First-principles data

SrMgSnSe<sub>4</sub> (Fdd2, orthorhombic) / DFT-PBE / volume 29.8 Å^3/atom; vs measured: volume 28.47 Å³/atom (293 K, diffraction)
YVO<sub>4</sub> (I4<sub>1</sub>/amd, tetragonal) / r2SCAN+D4 / computed band gap 3.35 eV; vs measured: band gap 3.8 eV (zircon, single crystal, optical absorption and reflectance)
PbHfO<sub>3</sub> (Pbam, orthorhombic) / revPBE / single-crystal elastic constant C33 220 GPa / single-crystal elastic constant C44 68.6 GPa / single-crystal elastic constant C66 69.9 GPa
CrS (C2/c) / MS2 / Cr spin magnetic moment m<sub>s</sub> 3.21 Bohr magnetons; vs measured: ordered moment 3.4 μB (for Cr, 77 K)